{"formula": "alpha-chromia", "case": "under biaxial strain of +0.5% in the (0001) plane", "observed": "unstrained Cr2O3 (R-3c): volume = 9.65 Å³/atom (diffraction)", "xc": "PBEsol", "V/N [Å^3/atom]": 9.4}
{"formula": "MgSiPAs", "sg": "R3m, rhombohedral", "case": "under biaxial strain of +1.5% in the (0001) plane", "xc": "PBEsol", "lattice parameter a [angstrom]": 3.953, "lattice constant c [angstrom]": 20.10, "mass density [g/cm3]": 2.900, "nearest-neighbor distance averaged over all atoms [angstrom]": 2.360, "distance from phosphorus to the closest atom in its first coordination shell [angstrom]": 2.438, "longest P–neighbour distance in the first coordination sphere [angstrom]": 2.584}
{"formula": "RbFeW₂O₈", "sg": "P-3m1, trigonal", "xc": "PBE+U", "total magnetic moment per atom [μB/atom]": 0.00}
{"formula": "Pb₃Ti₂SnO₉", "sg": "Cm, monoclinic", "xc": "revPBE", "calculated direct band gap [eV]": 2.237}
{"formula": "MgZnAsF", "sg": "P3m1, trigonal", "case": "at 4 gigapascals", "xc": "SevenNet-0 (machine-learned potential)", "minimum optical phonon frequency ω_min at the Γ point (imaginary modes negative) [1/cm]": -84.61}
{"formula": "Gd₂GeSi", "sg": "Amm2, orthorhombic", "case": "under biaxial strain of -1.6% in the (001) plane", "xc": "PBEsol", "total magnetic moment per atom [μB/atom]": 3.65}
{"formula": "SiGe₅N₈", "sg": "Pm, monoclinic", "case": "under biaxial strain of +3% in the (001) plane", "xc": "PBEsol+D3(BJ)", "calculated VBM–CBM gap [eV]": 1.97}
{"formula": "PbTi₂SnO₆", "sg": "P4/mmm, tetragonal", "xc": "MACE-MPA-0 (machine-learned potential)", "elastic constant C44 [GPa]": 87.91}
{"formula": "PbO", "case": "sheet, +2% uniaxial strain along a shortest lattice vector", "xc": "PBEsol", "E_vac − E_CBM [eV]": 2.04}
{"formula": "GaCoO₃", "sg": "Pm-3m, cubic", "xc": "SevenNet-l3i5 (machine-learned potential)", "isotropic shear modulus μ (Hill approximation) [GPa]": 32.46, "polycrystalline Young's modulus (Hill) [GPa]": 92.36, "elastic constant C11 [GPa]": 228.8, "elastic constant C12 [GPa]": 183.3, "elastic constant C44 [GPa]": 41.21, "Poisson's ratio (Hill)": 0.422}
{"formula": "TaMoCo₆", "sg": "P-6m2, hexagonal", "case": "under biaxial strain of -1.5% in the (0001) plane", "xc": "r2SCAN", "average DOS within approximately ±0.2 eV of the Fermi level [states/eV per atom]": 0.889, "strain energy [meV per atom]": 9.676, "average in-plane stress (σxx + σyy)/2 (tensile > 0) [GPa]": -9.381}
{"formula": "EuVS₄", "sg": "I4₁/amd, tetragonal", "xc": "PBEsol", "remark": "doubtful", "average DOS within approximately ±0.4 eV of the Fermi level [states/eV per atom]": 0.828, "spin polarisation near the Fermi level [%]": 88.59}